Simulation summary

Li5MgSbTe2 (Imm2) | a learned potential, on a structure that the potential relaxed and DFT didn't | mean atomic volume of the structure optimised with a machine-learned potential and not with DFT: 23.13 Å3/atom | MLIP formation energy (MLIP-relaxed structure, no DFT relaxation): -1.011 eV atom⁻¹ | MLIP energy above competing phases (MLIP-relaxed structure, no DFT relaxation): 29 meV atom⁻¹
La2RhSe (I41/amd) | a learned potential, on a structure that the potential relaxed and DFT didn't | mean atomic volume of the structure optimised with a machine-learned potential and not with DFT: 27.06 Å3/atom | MLIP formation energy (MLIP-relaxed structure, no DFT relaxation): -1.375 eV atom⁻¹ | MLIP energy above competing phases (MLIP-relaxed structure, no DFT relaxation): 95 meV atom⁻¹
Fe2GeW (P63/mmc) | a learned potential, on a structure that the potential relaxed and DFT didn't | mean atomic volume of the structure optimised with a machine-learned potential and not with DFT: 12.91 Å3/atom | MLIP formation energy (MLIP-relaxed structure, no DFT relaxation): 0.139 eV atom⁻¹ | MLIP energy above competing phases (MLIP-relaxed structure, no DFT relaxation): 207 meV atom⁻¹
H10Hf9O12Ta5 (P-4m2) | a learned potential, on a structure that the potential relaxed and DFT didn't | mean atomic volume of the structure optimised with a machine-learned potential and not with DFT: 10.38 Å3/atom | MLIP formation energy (MLIP-relaxed structure, no DFT relaxation): -2.052 eV atom⁻¹ | MLIP energy above competing phases (MLIP-relaxed structure, no DFT relaxation): 85 meV atom⁻¹
Cd4TlBiAs4 (P2/m) | a learned potential, on a structure that the potential relaxed and DFT didn't | mean atomic volume of the structure optimised with a machine-learned potential and not with DFT: 24.86 Å3/atom | MLIP formation energy (MLIP-relaxed structure, no DFT relaxation): -0.049 eV atom⁻¹ | MLIP energy above competing phases (MLIP-relaxed structure, no DFT relaxation): 54 meV atom⁻¹
InIrPdSb (Pmc21) | a learned potential, on a structure that the potential relaxed and DFT didn't | mean atomic volume of the structure optimised with a machine-learned potential and not with DFT: 18.67 Å3/atom | MLIP formation energy (MLIP-relaxed structure, no DFT relaxation): -0.377 eV atom⁻¹ | MLIP energy above competing phases (MLIP-relaxed structure, no DFT relaxation): 108 meV atom⁻¹
B2Mn2Si (Cmmm) | a learned potential, on a structure that the potential relaxed and DFT didn't | mean atomic volume of the structure optimised with a machine-learned potential and not with DFT: 8.62 Å3/atom | MLIP formation energy (MLIP-relaxed structure, no DFT relaxation): -0.251 eV atom⁻¹ | MLIP energy above competing phases (MLIP-relaxed structure, no DFT relaxation): 103 meV atom⁻¹
LaY2PdAl3Si2 (Amm2) | a learned potential, on a structure that the potential relaxed and DFT didn't | mean atomic volume of the structure optimised with a machine-learned potential and not with DFT: 20.00 Å3/atom | MLIP formation energy (MLIP-relaxed structure, no DFT relaxation): -0.814 eV atom⁻¹ | MLIP energy above competing phases (MLIP-relaxed structure, no DFT relaxation): 18 meV atom⁻¹
Co2La (P4332) | a learned potential, on a structure that the potential relaxed and DFT didn't | mean atomic volume of the structure optimised with a machine-learned potential and not with DFT: 18.92 Å3/atom | MLIP formation energy (MLIP-relaxed structure, no DFT relaxation): 0.026 eV atom⁻¹ | MLIP energy above competing phases (MLIP-relaxed structure, no DFT relaxation): 71 meV atom⁻¹
BaO4Ti2 (Fd-3m) | a learned potential, on a structure that the potential relaxed and DFT didn't | mean atomic volume of the structure optimised with a machine-learned potential and not with DFT: 14.01 Å3/atom | MLIP formation energy (MLIP-relaxed structure, no DFT relaxation): -2.957 eV atom⁻¹ | MLIP energy above competing phases (MLIP-relaxed structure, no DFT relaxation): 289 meV atom⁻¹
B3Hf2In (P-3m1) | a learned potential, on a structure that the potential relaxed and DFT didn't | mean atomic volume of the structure optimised with a machine-learned potential and not with DFT: 12.94 Å3/atom | MLIP formation energy (MLIP-relaxed structure, no DFT relaxation): -0.825 eV atom⁻¹ | MLIP energy above competing phases (MLIP-relaxed structure, no DFT relaxation): 47 meV atom⁻¹
GeInPt2 (Pmn21) | a learned potential, on a structure that the potential relaxed and DFT didn't | mean atomic volume of the structure optimised with a machine-learned potential and not with DFT: 17.22 Å3/atom | MLIP formation energy (MLIP-relaxed structure, no DFT relaxation): -0.489 eV atom⁻¹ | MLIP energy above competing phases (MLIP-relaxed structure, no DFT relaxation): 31 meV atom⁻¹
GeLiTl (Pnma) | a learned potential, on a structure that the potential relaxed and DFT didn't | mean atomic volume of the structure optimised with a machine-learned potential and not with DFT: 21.77 Å3/atom | MLIP formation energy (MLIP-relaxed structure, no DFT relaxation): 0.011 eV atom⁻¹ | MLIP energy above competing phases (MLIP-relaxed structure, no DFT relaxation): 209 meV atom⁻¹
Ni2S4Ti (Imma) | a learned potential, on a structure that the potential relaxed and DFT didn't | mean atomic volume of the structure optimised with a machine-learned potential and not with DFT: 16.23 Å3/atom | MLIP formation energy (MLIP-relaxed structure, no DFT relaxation): -0.821 eV atom⁻¹ | MLIP energy above competing phases (MLIP-relaxed structure, no DFT relaxation): 52 meV atom⁻¹
Ba2LaSc2AlO8 (Pmc21) | a learned potential, on a structure that the potential relaxed and DFT didn't | mean atomic volume of the structure optimised with a machine-learned potential and not with DFT: 14.09 Å3/atom | MLIP formation energy (MLIP-relaxed structure, no DFT relaxation): -3.627 eV atom⁻¹ | MLIP energy above competing phases (MLIP-relaxed structure, no DFT relaxation): 20 meV atom⁻¹
BiNbO4 (Imm2) | a learned potential, on a structure that the potential relaxed and DFT didn't | mean atomic volume of the structure optimised with a machine-learned potential and not with DFT: 15.82 Å3/atom | MLIP formation energy (MLIP-relaxed structure, no DFT relaxation): -2.096 eV atom⁻¹ | MLIP energy above competing phases (MLIP-relaxed structure, no DFT relaxation): 145 meV atom⁻¹ [experimental value: BiNbO4 (P-1): volume 13.55 Å³/atom (diffraction)]
Ba7H12 (P-6) | a learned potential, on a structure that the potential relaxed and DFT didn't | mean atomic volume of the structure optimised with a machine-learned potential and not with DFT: 18.90 Å3/atom | MLIP formation energy (MLIP-relaxed structure, no DFT relaxation): -0.512 eV atom⁻¹ | MLIP energy above competing phases (MLIP-relaxed structure, no DFT relaxation): 72 meV atom⁻¹
B8Co2V (P-3m1) | a learned potential, on a structure that the potential relaxed and DFT didn't | mean atomic volume of the structure optimised with a machine-learned potential and not with DFT: 7.81 Å3/atom | MLIP formation energy (MLIP-relaxed structure, no DFT relaxation): -0.031 eV atom⁻¹ | MLIP energy above competing phases (MLIP-relaxed structure, no DFT relaxation): 301 meV atom⁻¹
O4RuSr (Pbcm) | a learned potential, on a structure that the potential relaxed and DFT didn't | mean atomic volume of the structure optimised with a machine-learned potential and not with DFT: 12.11 Å3/atom | MLIP formation energy (MLIP-relaxed structure, no DFT relaxation): -1.677 eV atom⁻¹ | MLIP energy above competing phases (MLIP-relaxed structure, no DFT relaxation): 32 meV atom⁻¹
FeSc4Si (I422) | a learned potential, on a structure that the potential relaxed and DFT didn't | mean atomic volume of the structure optimised with a machine-learned potential and not with DFT: 19.63 Å3/atom | MLIP formation energy (MLIP-relaxed structure, no DFT relaxation): -0.317 eV atom⁻¹ | MLIP energy above competing phases (MLIP-relaxed structure, no DFT relaxation): 83 meV atom⁻¹
BiSe2 (C2/m) | a learned potential, on a structure that the potential relaxed and DFT didn't | mean atomic volume of the structure optimised with a machine-learned potential and not with DFT: 28.46 Å3/atom | MLIP formation energy (MLIP-relaxed structure, no DFT relaxation): -0.226 eV atom⁻¹ | MLIP energy above competing phases (MLIP-relaxed structure, no DFT relaxation): 40 meV atom⁻¹
BaSbTe4Zn (Cccm) | a learned potential, on a structure that the potential relaxed and DFT didn't | mean atomic volume of the structure optimised with a machine-learned potential and not with DFT: 36.22 Å3/atom | MLIP formation energy (MLIP-relaxed structure, no DFT relaxation): -0.738 eV atom⁻¹ | MLIP energy above competing phases (MLIP-relaxed structure, no DFT relaxation): 86 meV atom⁻¹
Bi2O5Zr (Cc) | a learned potential, on a structure that the potential relaxed and DFT didn't | mean atomic volume of the structure optimised with a machine-learned potential and not with DFT: 15.26 Å3/atom | MLIP formation energy (MLIP-relaxed structure, no DFT relaxation): -2.099 eV atom⁻¹ | MLIP energy above competing phases (MLIP-relaxed structure, no DFT relaxation): 68 meV atom⁻¹
Al2BFeRh4 (Amm2) | a learned potential, on a structure that the potential relaxed and DFT didn't | mean atomic volume of the structure optimised with a machine-learned potential and not with DFT: 12.41 Å3/atom | MLIP formation energy (MLIP-relaxed structure, no DFT relaxation): -0.632 eV atom⁻¹ | MLIP energy above competing phases (MLIP-relaxed structure, no DFT relaxation): 77 meV atom⁻¹